Simulation summary

At the DFT-r2SCAN level, Y3TiPd4Sb4 [P-43m, #215] (remark: the magnetic order is undecided) shows a largest atomic moment of 0.77 μB, a magnetisation of 0.00 T, a size of the spin polarisation at Fermi level of 0.00 % and a lead of parallel spins over the best other order of -3 meV per magnetic atom.
According to DFT-r2SCAN, Co4Ni7Zn [P4/mmm] has a largest atomic moment of 2.02 μB, a magnetisation of 1.07 T, a size of the spin polarisation at Fermi level of 61 % and a lead of parallel spins over the best other order of 12 meV per magnetic atom.
According to DFT-r2SCAN, VCrGaN [Pmma, #51] has a largest atomic moment of 2.34 μB, a magnetisation of 0.00 T and a size of the spin polarisation at Fermi level of 0.00 %.
At the DFT-r2SCAN level, Ba2C [C2/m, #12] shows a largest atomic moment of 0.47 μB, a magnetisation of 0.00 T, a size of the spin polarisation at Fermi level of 0.00 % and a lead of parallel spins over the best other order of -44.4 meV per magnetic atom.
At the DFT-r2SCAN level, Mo2SiO5 [P-62m] shows a largest atomic moment of 0.76 μB, a magnetisation of 0.00 T and a lead of parallel spins over the best other order of -15 meV per magnetic atom.
At the DFT-PBEsol level, Zr2Fe3Al [P63/mmc] (remark: the magnetic order is undecided) shows a largest atomic moment of 1.50 μB, a magnetisation of 0.00 T, a size of the spin polarisation at Fermi level of 0.00 % and a lead of parallel spins over the best other order of -1 meV per magnetic atom.
According to r2SCAN+U, NiCoIr2O6 [I41/amd, #141] (remark: the magnetic order is undecided) has a largest atomic moment of 2.50 μB, a magnetisation of 0.30 T, a size of the spin polarisation at Fermi level of 96 % and a lead of parallel spins over the best other order of -29 meV per magnetic atom.
At the r2SCAN+U level, zircon-type neodymium chromate(V) (remark: 4f moments left out) shows a largest atomic moment of 0.75 μB, a magnetisation of 0.00 T and a lead of parallel spins over the best other order of -10 meV per magnetic atom. Experimentally, it has an ordered moment of 0.66 μB (for Cr, at 2 K, by neutron diffraction, on a powder).
According to r2SCAN+U, Mn4(SeO3)3(TeO3) [Pm, #6] has a largest atomic moment of 4.26 μB, a magnetisation of 0.00 T and a lead of parallel spins over the best other order of -15 meV per magnetic atom.
According to r2SCAN+U, Co2V2O7 [Fdd2] (remark: the magnetic order is undecided) has a largest atomic moment of 2.53 μB, a magnetisation of 0.00 T and a lead of parallel spins over the best other order of 0.0 meV per magnetic atom.
According to DFT-r2SCAN, Co2Rh3 [P-3m1, #164] has a largest atomic moment of 2.21 μB, a magnetisation of 0.00 T, a size of the spin polarisation at Fermi level of 0.00 % and a lead of parallel spins over the best other order of -8 meV per magnetic atom.
According to DFT-r2SCAN, CuAl3O6 [R-3, #148] has a largest atomic moment of 0.90 μB, a magnetisation of 0.00 T and a lead of parallel spins over the best other order of -126 meV per magnetic atom.
According to DFT-r2SCAN, Cu2ZrGeO6 [P1, #1] has a largest atomic moment of 0.67 μB, a magnetisation of 0.00 T and a lead of parallel spins over the best other order of -10 meV per magnetic atom.
At the DFT-r2SCAN level, MgCo3Zn2 [P6/mmm, #191] shows a largest atomic moment of 1.77 μB, a magnetisation of 0.67 T, a size of the spin polarisation at Fermi level of 49 % and a lead of parallel spins over the best other order of 35 meV per magnetic atom.
At the r2SCAN+rVV10 level, InRuO3 [Pnma, #62] shows a largest atomic moment of 0.62 μB, a magnetisation of 0.21 T, a size of the spin polarisation at Fermi level of 100 % and a lead of parallel spins over the best other order of 10 meV per magnetic atom.
According to r2SCAN+U, AlVO2(BO3) [P21/c, #14] (remark: the magnetic order is undecided) has a largest atomic moment of 0.71 μB, a magnetisation of 0.00 T and a lead of parallel spins over the best other order of 0.0 meV per magnetic atom.